Computed values

We ran r²SCAN+D3 on YNiAl in P-62m and found that its formation energy is -0.59 eV/atom. We ran DFT-PBE on sodium triborate in P21/c and found that its formation energy is -2.39 eV/atom. As measured, NaB3O5 (P21/c) has a formation enthalpy of -2299.1 kJ/mol (monoclinic, 298 K). When Heusler Pd2LiGe is calculated with vdW-DF-cx, the formation energy is -0.60 eV/atom. We ran DFT (LDA) on AuTeI in P21/c and found that its formation energy is -0.09 eV/atom. We ran revPBE+D3 on the potassium gold tin sulfide K2Au2SnS4 in P-1 and found that its formation energy is -0.68 eV/atom. When iron(III) oxychloride in Pmmn is calculated with r²SCAN+D4, the formation energy is -1.48 eV/atom. In experiments on it, the formation enthalpy is -411 kJ/mol, or -1.42 eV/atom (powder, 298.15 K, HCl solution calorimetry). We ran optB88-vdW on B1 lead monosulfide and found that its formation energy is -0.64 eV/atom. Experiment gives it a formation enthalpy of -98.13 kJ/mol, or -0.5085 eV/atom (powder, 298 K, oxide melt drop solution calorimetry). We ran DFT-PBEsol on H4B2O4 in P21/c and found that its formation energy is -1.43 eV/atom. Experiment gives H4B2O4 (phase not stated) a formation enthalpy of -1410 kJ/mol (single crystal, 298.15 K, solution reaction calorimetry). When olivine-type beryllium aluminium oxide is calculated with optB88-vdW, the formation energy is -3.27 eV/atom. In the lab, it shows a formation enthalpy of -2301 kJ/mol (298 K). When yellow indium monochloride is calculated with DFT-PBE, the formation energy is -0.87 eV/atom. When it is measured, the formation enthalpy is -186.2 kJ/mol (298.15 K). When zirconium(IV) silicate in I41/amd is calculated with revPBE+D3, the formation energy is -3.09 eV/atom. Measurements on it find a formation enthalpy of -2033.4 kJ/mol (zircon, 298 K). We ran LAK on tetragonal thallium indium telluride in I4/mcm and found that its formation energy is -0.53 eV/atom. When PtHg2 in P4/mmm is calculated with DFT-r2SCAN, the formation energy is -0.11 eV/atom. In experiments on it, the formation enthalpy is -5.5 kcal/mol. When Cs2Cd3Te4 in Ibam is calculated with DFT-PBEsol, the formation energy is -0.69 eV/atom. We ran BEEF-vdW, with its ensemble's spread on potassium orthotungstate in C2/m and found that its formation energy is -2.29 eV/atom. In the lab, it shows a formation enthalpy of -1580 kJ/mol (monoclinic). We ran DFT-r2SCAN on the yttrium nickel carbide YNiC2 in Amm2 and found that its formation energy is -0.44 eV/atom.